GaAl2N3 (Immm), +2% biaxial strain in the (001) plane by DFT (PBE) => energy relative to the unstrained cell 12.55 meV/atom, mean in-plane stress, positive in tension 11.09 GPa
Co5Pd3Ga2Ge2 (Pmm2), external pressure of 4.5 GPa by DFT (PBE) => volume 12.8 Å³/atom
Sr2GaTaO6 (Fm-3m) by RPBE => mean electron mass 1.10 m_e
WMoSe2Te2 (P-6m2), under biaxial strain of +0.75% in the (0001) plane by PBE+D3(BJ) (remark: doubtful) => hole mass (harmonic mean over directions) 0.581 m_e
Sr3CrNiO6 (R-3c) by PBE+U => net moment 0.00 μB/atom
Pb2TiRuO6 (I4/m) by hybrid DFT (HSE06) => net moment 0.20 μB/atom
CdHgBe3Se5 (Imm2) by PET-MAD-S 1.6 (machine-learned potential) (remark: without LO-TO splitting) => top optical phonon 538 cm-1
Ga2AlInAs3Sb (Pmm2), -4.5% biaxial strain in the (010) plane, other dimensions held by DFT (PBE) => density of states within about 0.2 eV of the Fermi level 0.034 states/eV per atom
LaAl2Ge2 (P-3m1), under biaxial strain of +0.75% in the (0001) plane by PET-MAD-S 1.6 (machine-learned potential) => volume 22.6 Å³/atom; vs experiment: unstrained LaAl2Ge2 (P-3m1): volume = 22.43 Å³/atom (diffraction)
BaHI (P4/nmm) by DFT (LDA) => volume 26.4 Å³/atom; vs experiment: volume = 28.73 Å³/atom (diffraction)
TiMoSe2S2 (P-6m2), under biaxial strain of -2% in the (0001) plane by PBE+D3(BJ) => lattice constant a 3.207 Å, lattice constant c 12.43 Å, density 5.488 g/cm³, mean distance to the nearest neighbour 2.463 Å, shortest distance from Se to its first shell of neighbours 2.514 Å, longest distance from Se to its first shell of neighbours 2.514 Å
Y3Sc2InN6 (P2/m) by DFT (PBE) => volume 13.5 Å³/atom
LaGe (Cmcm) by DFT (PBEsol) => density 6.186 g/cm³, mean distance to the nearest neighbour 3.096 Å, lattice constant a 3.579 Å, lattice constant b 7.958 Å, lattice constant c 7.976 Å, mean distance from the La site to its 6 nearest neighbours 3.116 Å
ordered Sn0.5Si0.5O2 (Cmmm) by PET-OMat-S+D3(BJ) (machine-learned potential) (remark: without LO-TO splitting) => top optical phonon 815 cm-1
AgCuS (Cmcm), under biaxial strain of +1.5% in the (001) plane by PET-OMat-S (machine-learned potential) => energy relative to the unstrained cell 3.495 meV/atom, mean in-plane stress, positive in tension 1.897 GPa
ScGe2SbTe5 (P3m1), +1.5% biaxial strain in the (0001) plane, other dimensions held by rev-vdW-DF2 => hole mass (harmonic mean over directions) 0.175 m_e, energy relative to the unstrained cell 3.908 meV/atom, mean in-plane stress, positive in tension 1.432 GPa